Calculated properties

Formula & Symmetry & Case & Method & Remark & Result & expt. \\
\hline
ordered W$_{0.75}$Mo$_{0.25}$Se$_{2}$ & P-6m2, No. 187 & - & HSEsol & - & calculated largest gap near E$_{F}$ 1.410 eV; calculated HOMO-LUMO gap 1.410 eV & - \\
ilmenite-type nickel titanium trioxide & - & neutral vacant Ni site, calculated in a cell of 40 atoms & PBE & doubtful & calculated largest gap near E$_{F}$ 0.765 eV; calculated HOMO-LUMO gap 0.000 eV & - \\
RuS$_{2}$ (ruthenium(IV) sulfide) & Pnnm, No. 58 & Mn dopant on a Ru site, 1 out of 8 & HSE06 & - & calculated largest gap near E$_{F}$ 1.522 eV; calculated HOMO-LUMO gap 1.522 eV; net spin magnetic moment per cell 1 μ_B; highest spin moment of any atom 1.149 μ_B & undoped RuS2 (Pa-3): band gap = 1.22 eV (single crystal, optical absorption) \\
SnGe$_{3}$Si$_{2}$N$_{8}$ & Pm, No. 6 & - & PBEsol0 & - & calculated largest gap near E$_{F}$ 4.077 eV; calculated HOMO-LUMO gap 4.077 eV & - \\
BaTiO$_{3}$ (barium metatitanate) & Pm, No. 6 & neutral O self-interstitial, calculated in a cell of 30 atoms & PBEsol & - & calculated largest gap near E$_{F}$ 2.010 eV; calculated HOMO-LUMO gap 2.010 eV & undoped BaTiO3 (tetragonal, P4mm): band gap = 3.26 eV (298 K) \\
Sn2SeS3 & - & neutral Se vacancy in a sheet, 36-atom cell & HSE06 & doubtful: the cell's symmetry or starting geometry may have kept it from a lower structure & calculated largest gap near E$_{F}$ 1.642 eV; calculated HOMO-LUMO gap 0.000 eV; net spin magnetic moment per cell 2 μ_B; highest spin moment of any atom 0.073 μ_B & - \\
MgGa2O4 & I41/amd & - & PBE+U & - & calculated largest gap near E$_{F}$ 3.068 eV; calculated HOMO-LUMO gap 3.068 eV & - \\
ordered ZnSe$_{0.5}$Te$_{0.5}$ & Pm, No. 6 & neutral vacant Te site (site 1 of 3), calculated in a cell of 24 atoms & HSE06@PBE & - & calculated largest gap near E$_{F}$ 1.555 eV; calculated HOMO-LUMO gap 1.555 eV & undoped ZnSe0.5Te0.5 (alloy, F-43m): band gap = 2.3 eV \\
2H-CuGaO2 & P63/mmc & neutral Cu-on-Ga antisite, 32-atom cell & PBEsol+D3 & doubtful: the moment doesn't fit the electron count, so bands are partly filled on this k-mesh & calculated largest gap near E$_{F}$ 0.475 eV; calculated HOMO-LUMO gap 0.000 eV & undoped CuGaO2 (delafossite): optical gap = 3.6 eV (direct absorption edge) \\
AlNbO4 & Cmmm & neutral Al vacancy, under +2% of biaxial strain in the (001) plane ({001} on the underlying tetragonal axes), 24-atom cell & PBE & doubtful: the moment doesn't fit the electron count, so bands are partly filled on this k-mesh & calculated largest gap near E$_{F}$ 1.539 eV; calculated HOMO-LUMO gap 0.000 eV & - \\
SiO2 & Fddd & - & HSE06@PBE & - & calculated largest gap near E$_{F}$ 7.530 eV; calculated HOMO-LUMO gap 7.530 eV & SiO2 (α-quartz, P3121): band gap = 8.9 eV \\
Cs4HFI2 & Cmmm & O substituting for F, 1 in 4 & PBE0 & doubtful & calculated largest gap near E$_{F}$ 3.190 eV & - \\
ordered Sc$_{0.5}$In$_{0.5}$N & P-1, No. 2 & - & PBEsol & doubtful: it relaxed to a cell whose proportions differ from the given one's by over 8% & calculated largest gap near E$_{F}$ 1.228 eV; calculated HOMO-LUMO gap 1.228 eV & - \\
In$_{3}$GaTeSe$_{3}$ & P3m1, No. 156 & Sb dopant on a Te site, 1 out of 4 & LDA & - & calculated largest gap near E$_{F}$ 0.213 eV; calculated HOMO-LUMO gap 0.000 eV & - \\
Pb$_{2}$HfTiO$_{6}$ & I4mm, No. 107 & - & LDA+U & - & calculated largest gap near E$_{F}$ 2.319 eV; calculated HOMO-LUMO gap 2.319 eV & - \\
ordered Ge$_{1.5}$Si$_{1.5}$N$_{4}$ & P-6, No. 174 & neutral vacant N site (next to 3 Si), calculated in a cell of 28 atoms & RPBE & - & calculated largest gap near E$_{F}$ 2.027 eV; calculated HOMO-LUMO gap 0.000 eV & - \\